Computed values

Crystal, Space group, Functional, Remark, Result, experimental value
AlGaY₂N₄, "Cmmm, No. 65", AM05, doubtful: it includes the strain energy of another functional's geometry, ΔE vs. P2/m order 118.1 meV/atom, -
rock-salt GeSe, Fm-3m, SevenNet-0 (machine-learned potential), -, cell volume per atom 23 Å3/atom, GeSe (Pnma): volume = 22.57 Å³/atom (diffraction)